Simulation summary

We ran DFT-r2SCAN on Al₂InN₃ (Cc, monoclinic) (remark: without LO-TO splitting) and found that its highest phonon wavenumber at q = 0 (without LO–TO splitting) is 737 1/cm.
When FeSbTe (P2₁/c, monoclinic) is calculated with DFT-r2SCAN (remark: without LO-TO splitting), the highest phonon wavenumber at q = 0 (without LO–TO splitting) is 266 1/cm.
We ran r2SCAN+rVV10 on brushite CaHPO₄·2H₂O (remark: without LO-TO splitting) and found that its highest phonon wavenumber at q = 0 (without LO–TO splitting) is 3601 1/cm.
When 8H-BaMnO3 (P63/mmc) is calculated with r2SCAN+U (remark: without LO-TO splitting), the highest phonon wavenumber at q = 0 (without LO–TO splitting) is 725 1/cm. In the lab, BaMnO3 (P63mc) shows a highest zone-centre phonon of 663 cm⁻¹ (polycrystal, 300 K, infrared reflectivity).
We ran r2SCAN+rVV10 on super-Cmcm InSb (remark: without LO-TO splitting) and found that its highest phonon wavenumber at q = 0 (without LO–TO splitting) is 153 1/cm. In the lab, InSb (zincblende, F-43m) shows a highest zone-centre phonon of 179.6 cm⁻¹ (300 K, polarized micro-Raman).
When FLa₃O₁₂Se₄ (P6₃mc, hexagonal) is calculated with DFT-r2SCAN (remark: has imaginary modes; without LO-TO splitting), the highest phonon wavenumber at q = 0 (without LO–TO splitting) is 857 1/cm.
We ran r2SCAN+rVV10 on Cs2PtCl4 (P4/mmm) (remark: without LO-TO splitting) and found that its highest phonon wavenumber at q = 0 (without LO–TO splitting) is 324 1/cm.
We ran DFT-r2SCAN on GaLi₂Pd (F4̄3m, cubic) (remark: without LO-TO splitting) and found that its highest phonon wavenumber at q = 0 (without LO–TO splitting) is 421 1/cm.
We ran r2SCAN+U+rVV10 on MoO₅P (P4/n, tetragonal) (remark: without LO-TO splitting) and found that its highest phonon wavenumber at q = 0 (without LO–TO splitting) is 1143 1/cm.
We ran r2SCAN+U on GeO₆TiV (P4₂nm, tetragonal) (remark: without LO-TO splitting) and found that its highest phonon wavenumber at q = 0 (without LO–TO splitting) is 825 1/cm.
When NaSrP (P-62m) is calculated with r2SCAN+rVV10 (remark: without LO-TO splitting), the highest phonon wavenumber at q = 0 (without LO–TO splitting) is 252 1/cm.
We ran r2SCAN+rVV10 on BeMgTe₂ (P4̄m2, tetragonal) (remark: without LO-TO splitting) and found that its highest phonon wavenumber at q = 0 (without LO–TO splitting) is 456 1/cm.
We ran DFT-r2SCAN on HgMg₂S₄Zn (I4̄2m, tetragonal) (remark: without LO-TO splitting) and found that its highest phonon wavenumber at q = 0 (without LO–TO splitting) is 349 1/cm.
When H₆Li₂N₃Rb (Cmcm, orthorhombic) is calculated with r2SCAN+rVV10 (remark: has imaginary modes; without LO-TO splitting), the highest phonon wavenumber at q = 0 (without LO–TO splitting) is 3506 1/cm.
When BN (P6̄m2, hexagonal) is calculated with r2SCAN+rVV10 (remark: without LO-TO splitting), the highest phonon wavenumber at q = 0 (without LO–TO splitting) is 1375 1/cm. In the lab, BN (hexagonal, AA' stacking, P63/mmc) shows a highest zone-centre phonon of 1367 cm⁻¹ (infrared spectroscopy).
We ran DFT-r2SCAN on Bi₆O₁₂W (R3̄, rhombohedral) (remark: without LO-TO splitting) and found that its highest phonon wavenumber at q = 0 (without LO–TO splitting) is 813 1/cm.
When Na2Li3CoO4 (Pnnm) is calculated with r2SCAN+U (remark: without LO-TO splitting), the highest phonon wavenumber at q = 0 (without LO–TO splitting) is 722 1/cm.
When Ba₂F₆Mn (P3̄m1, trigonal) is calculated with r2SCAN+U (remark: has imaginary modes; without LO-TO splitting), the highest phonon wavenumber at q = 0 (without LO–TO splitting) is 441 1/cm.
We ran r2SCAN+rVV10 on AuSeO4 (P-1) (remark: without LO-TO splitting) and found that its highest phonon wavenumber at q = 0 (without LO–TO splitting) is 944 1/cm.
When CH₃Cl₃Te (P2₁/c, monoclinic) is calculated with r2SCAN+rVV10 (remark: without LO-TO splitting), the highest phonon wavenumber at q = 0 (without LO–TO splitting) is 3182 1/cm.
We ran DFT-r2SCAN on BaCuSi2O6 (I4/mmm) (remark: has imaginary modes; without LO-TO splitting) and found that its highest phonon wavenumber at q = 0 (without LO–TO splitting) is 1099 1/cm.
We ran DFT-r2SCAN on BaAsO3 (P1) (remark: without LO-TO splitting) and found that its highest phonon wavenumber at q = 0 (without LO–TO splitting) is 864 1/cm.
We ran DFT-r2SCAN on CsCl-type LaHg (Pm-3m) (remark: without LO-TO splitting) and found that its highest phonon wavenumber at q = 0 (without LO–TO splitting) is 77 1/cm.
When Zn4Te3Se (P-43m) is calculated with r2SCAN+rVV10 (remark: without LO-TO splitting), the highest phonon wavenumber at q = 0 (without LO–TO splitting) is 191 1/cm.